compound, space group, case, functional, V/N [Å³/atom], lab value
NaGaO2, P3m1, -, LDA, 12.7, NaGaO2 (Pna21): volume 13.12 Å³/atom (diffraction)
Ge₅Si₉, R3m, -0.5% biaxial strain in the (10-10) plane, PET-MAD-S 1.6 (machine-learned potential), 20.9, -
In₃AlP₂As₂, Cm, +1% biaxial strain in the (001) plane, PET-OMat-S (machine-learned potential), 26.7, -
Ti₂TaAl₃, Pmmm, +1% biaxial strain in the (100) plane, PBE, 16.7, -
CaMg₂N₂, P-3m1, -, r2SCAN, 13.1, -
ordered W₀.₅Mo₀.₅N, P-6m2, -, BLYP, 10.7, -
Al₂ScInN₄, R3m, -, PET-MAD-S 1.6+D3(BJ) (machine-learned potential), 10.0, -
orthorhombic Bi2Se3, Pnma, -, r2SCAN+rVV10, 28.4, volume 28.11 Å³/atom (diffraction)